DFT results

| crystal | space group | system | theory | remark | result | expt. |
|---|---|---|---|---|---|---|
| TaNbN2 | Imm2 | - | PET-OMAD-S (machine-learned potential) | - | volume 10.7 Å^3/atom | - |
| WMo₄As₄P | No. 8 | +2.4% biaxial strain in (001), no Poisson relaxation | PBEsol | - | average nearest-neighbour interatomic distance 2.517 Å; minimum first-shell distance around P 2.463 Å; distance from P to its farthest first-shell neighbor 2.523 Å | - |
| Sc₃InN₄ | No. 166 | -1.5% uniaxial strain parallel to [11̄00] | PBE | - | volume 11.7 Å^3/atom | - |
| tetragonal PbTiO3 | P4mm | -1.5% biaxial strain in the (001) plane | SCAN | doubtful: the cell isn't fully relaxed | strain energy 0.340 meV atom⁻¹; avg. in-plane stress (+ = tension) -1.169 GPa | - |
| Sr₂NbWO₆ | No. 83 | at a pressure of 4 GPa | r²SCAN | - | relative volume variation -1.997 % | - |
| BiSbSe₃ | No. 12 | - | r2SCAN+rVV10 | - | theoretical Eg 0.37 eV | - |
| TiVPb₃ | No. 64 | - | PBE | - | volume 22.6 Å^3/atom | - |
| TaNbP₂ | No. 7 | under biaxial strain of -1.5% in the (001) plane | PBEsol | - | cell parameter a 4.617 Å; b-axis length 4.618 Å; c 6.171 Å; crystal density 9.139 g/cm3; average nearest-neighbour interatomic distance 2.500 Å; minimum first-shell distance around P 2.499 Å | - |
| OsCoNiSi₆ | No. 44 | - | LDA | - | E_form -0.44 eV atom⁻¹ | - |
| fluorite-type lutetium dihydride | - | - | optB88-vdW | - | theoretical Eg 0.00 eV | band gap 0 eV (cubic fluorite, metallic, no gap) |
| AlN | F-43m | -0.8% biaxial strain in the (001) plane | PBE | - | frequency of the lowest Γ-point optical mode (negative values denote imaginary frequencies) 640.0 1/cm; average high-frequency dielectric constant 4.646 | unstrained AlN (zinc blende, F-43m): electronic permittivity 4.2 |
| orthorhombic NiGe | Pnma | +3.38% shear strain between [001] and [010] | LDA | - | strain energy 4.296 meV atom⁻¹; shear stress 3.112 GPa | - |